First-principles data

| crystal | symmetry | system | method | atomic volume [Å3/atom] | experiment |
|---|---|---|---|---|---|
| SnHfS4 | P4/mmm | P = 1 GPa | PBE | 21 | - |
| YGaN2 | Pmc2_1 | - | PBE | 15 | - |
| Ti3SrBa2O9 | P-3m1 | - | PBE | 13 | - |
| BeZn3S3Se | P3m1 | - | PET-OMat-S (machine-learned potential) | 20 | - |
| Ga3InN2As2 | Pm | P = 4 GPa | SevenNet-l3i5 (machine-learned potential) | 17 | - |
| Sn4SSe3 | Pmmm | - | r2SCAN+rVV10 | 26 | - |
| α-silicon nitride | - | under uniaxial strain of -0.8% in the [11-20] direction | PET-OMat-S (machine-learned potential) | 11 | unstrained Si3N4 (P31c): volume 10.49 Å³/atom (diffraction) |
| TiTaAl2 | P3m1 | +1.2% biaxial strain in the (0001) plane | PBE | 17 | - |
| AuLiS | Fddd | - | LDA | 18 | volume 18.69 Å³/atom (153 K, diffraction) |
| tungsten phosphide | P-6m2 | - | PBEsol | 14 | WP (Pnma): volume 14.39 Å³/atom (diffraction) |
| InScN2 | P4/mmm | under uniaxial strain of +1% in the [001] direction | PBEsol | 12 | - |
| WTiCN | R3m | - | PBEsol | 10 | - |